First-principles data

1. GeY2Sb2Te7 in P3m1, biaxial ε∥ = -3%, (0001) plane: rev-vdW-DF2 calculated bandgap energy 0.48 eV
2. GaB2N2P in Cm: DFT (PBEsol) lattice parameter along the a axis 14.77 Å, unit-cell edge length b 2.932 Å, unit-cell parameter c 8.842 Å, calculated density 3.192 g cm⁻³, mean NN distance 1.546 Å, β (conventional cell) 125.2 degrees
3. CdHgZn2S4 in P3m1: DFT-LDA hole eff. mass (directional harmonic avg.) 0.308 m₀
4. Sr2HgP2 in Ibam: mBJ hole eff. mass (directional harmonic avg.) 0.419 m₀
5. TiWCP in P-6m2, +0.5% axial strain in the [0001] direction: DFT (PBEsol) DOS within ~0.2 eV of EF 0.412 states/eV per atom, strain energy 0.233 meV per atom, stress along the uniaxial loading direction (positive for tension) 1.297 GPa
6. RbAu5 in P6/mmm, fixed KAu5 cell: r2SCAN meta-GGA DOS within ~0.2 eV of EF 0.201 states/eV per atom
7. WTaSe2Te2 in P-6m2: DFT (PBE) (remark: doubtful: it includes the strain energy of another functional's geometry) enthalpy of formation -0.37 eV per atom
8. Sn4S5Se3 in P3m1: optB88-vdW DOS within ~0.4 eV of EF 0.394 states/eV per atom
9. zinc blende InP in F-43m, biaxial ε∥ = -3%, (001) plane: CHGNet 0.3.0 (machine-learned potential) (remark: without LO-TO splitting) maximum zone-center phonon frequency (no LO-TO splitting) 200 cm-1 [observed: unstrained InP (zinc blende (B3), F-43m): highest zone-centre phonon 306.9 cm⁻¹ (confocal micro-Raman)]
10. TlGaSeTe in P3m1, biaxial ε∥ = -3.6%, (0001) plane: PET-OMat-S+D3(BJ) (machine-learned potential) mean atomic volume 28.7 Å³ per atom
11. GaP in F-43m, fixed GaAs cell: optB88-vdW (remark: without LO-TO splitting) maximum zone-center phonon frequency (no LO-TO splitting) 295 cm-1 [observed: unstrained GaP (zinc blende, F-43m): highest zone-centre phonon 367 cm⁻¹ (Raman spectroscopy)]
12. ordered Sn0.5Ge0.25Si0.25 in P-4m2, at 4.5 gigapascals: PBE+D3 wavenumber of the lowest-lying optical phonon at the Brillouin zone centre (negative if imaginary) 44.21 cm-1
13. bcc Fe: EAM (force field) mean atomic volume 11.6 Å³ per atom [observed: volume 11.76 Å³/atom (298 K, diffraction)]
14. Nb5C2N3 in Immm: DFT (PBE) DOS within ~0.2 eV of EF 0.416 states/eV per atom
15. TaTi2Al6 in C222: PET-OMat-S (machine-learned potential) mean atomic volume 16.8 Å³ per atom
16. Sn3CuO4 in P4mm: optB88-vdW+U calculated bandgap energy 0.00 eV